w-aluminum nitride | r²SCAN | volume 10 Å³/atom; vs expt.: volume 10.43 Å³/atom (diffraction)
SrLaCuMnO6 in Cm, No. 8 | r²SCAN | volume 11 Å³/atom
tetrafluorosilane (SiF4) in I-43m, No. 217 | r2SCAN+rVV10 | volume 14 Å³/atom; vs expt.: volume 15.83 Å³/atom (diffraction)